Calculated properties

UGa3 in Pm-3m by rMS-RPBEl => density of states within about 0.4 eV of the Fermi energy 1.075 states/eV per atom, maximum atom-resolved spin moment 2.138 μ_B; vs observed: ordered moment = 0.7 μB (for U)
2H beta-GaSe, iron-on-selenium substitution, 1 out of 16 by optPBE-vdW (remark: doubtful: it includes the strain energy of another functional's geometry) => substitutional energy 3.94 eV
monoclinic La₄IrSe₂S in P2/m, #10 by BLYP => density of states within about 0.4 eV of the Fermi energy 0.709 states/eV per atom
β-Nb₂C, sodium-on-niobium substitution, 1 out of 18 by r²SCAN => substitutional energy 4.04 eV
hexagonal Nb(101̄0) slab in P6₃/mmc, #194, d_slab = 9.4 Å by vdW-DF3-opt1 => density of states within about 0.2 eV of the Fermi energy 1.256 states/eV per atom
Nb2Ni in I4/mcm, (100) surface, 6.2 Å film by HSEsol (remark: doubtful: it includes the strain energy of another functional's geometry) => surface energy 2.85 J/m2
CaPt3P in I4mm by AM05 => density of states within about 0.4 eV of the Fermi energy 0.489 states/eV per atom
Ca₂MgPt₂, slab cut parallel to the (100) plane, thickness ~9 Å, Cd replacing the outermost Ca atoms by GGA-PBEsol => average nearest-neighbour interatomic distance 2.684 angstrom, height difference Δz between the highest and lowest atoms 6.559 angstrom, dNN between a substituted site and the rest of the film 2.792 angstrom
Nb2Si3C5 in P3m1, Ge substituting for C (site 3 of 5), 1 in 20 by r²SCAN => substitutional energy 3.01 eV
trigonal Mn₂Rh₃Sb(101̄0) slab in P3̄m1, #164, d_slab = 15.0 Å by HSE (remark: doubtful: it includes the strain energy of another functional's geometry) => surface energy 1.83 J/m2
tetragonal Zr₂IrNi₃Si₄ in P4̄m2, #115, tantalum-on-zirconium substitution, 1 out of 8 by r²SCAN => substitutional energy 2.03 eV
monoclinic YNi₁₁Si in C2/m, #12, neutral nickel-site vacancy (next to 8 Ni and 2 Si), 26-atom supercell, referenced to the pure elements by PET-OMat-S (machine-learned potential) => defect formation energy 1.29 eV
orthorhombic ordered Ta₀.₀₆₂₅Nb₀.₉₃₇₅ in Cmmm, #65, neutral tantalum antisite on the niobium site (site 2 of 7), simulation box of 32 atoms by vdW-DF3-opt2 => density of states within about 0.4 eV of the Fermi energy 1.440 states/eV per atom
monoclinic Sn₂Ge₃Si₇ in Cm, #8, gallium-on-germanium substitution (next to 2 Ge and 2 Si), 1 out of 9 by GGA-PBEsol => substitutional energy 0.19 eV
orthorhombic CuCNS in Cmc2₁, #36 by HSE => a 3.882 angstrom, unit cell dimension b 6.733 angstrom, c lattice constant 10.94 angstrom, crystallographic density Dx 2.824 g/cc, average nearest-neighbour interatomic distance 1.476 angstrom, mean nearest-neighbour (NN) separation for sulfur 1.656 angstrom; vs observed: CuCNS (phase not stated): density = 2.85 g/cm³ (described as amorphous powder)
orthorhombic CsLi₂Sb in Pmmn, #59 by DD-RSH-CAM => calculated widest gap in the density of states around EF 1.798 eV, calculated HOMO-LUMO gap 1.798 eV
Pt7Ag2 in P-31m by HSE => calculated E_gap 0.00 eV
hexagonal Ti₃Ir₃SiGe₂ in P6̄2m, #189 by GGA-PBEsol => density of states within about 0.4 eV of the Fermi energy 0.695 states/eV per atom
Cu4PbGeS4Se2 in Cm by r²SCAN => ΔHf -0.35 eV/atom
CsFe2S3 in C2/m, neutral Cs vacancy, 24-atom cell by HSEsol (remark: doubtful: the run may have ended in a false, metastable or unconverged electronic or spin state) => calculated widest gap in the density of states around EF 2.071 eV, calculated HOMO-LUMO gap 0.000 eV, net magnetic moment of the simulation cell (spin only) 0.000 μ_B
tetragonal ScAlGe(100) slab in P4/nmm, #129, d_slab = 3.9 Å by BEEF-vdW => density of states within about 0.2 eV of the Fermi energy 0.842 states/eV per atom
Ga2AsBi in I-42d, (110) surface, 6.4 Å film by EV93 => electron affinity (EA) 3.98 eV
BaNbNiAs2 in I-4m2, P substituting for As, 1 in 10 by HSE => density of states within about 0.4 eV of the Fermi energy 0.500 states/eV per atom
monoclinic ordered Mo₀.₂₅W₀.₇₅SSe in Pm, #6 by HSE06+D3 => calculated E_gap 1.53 eV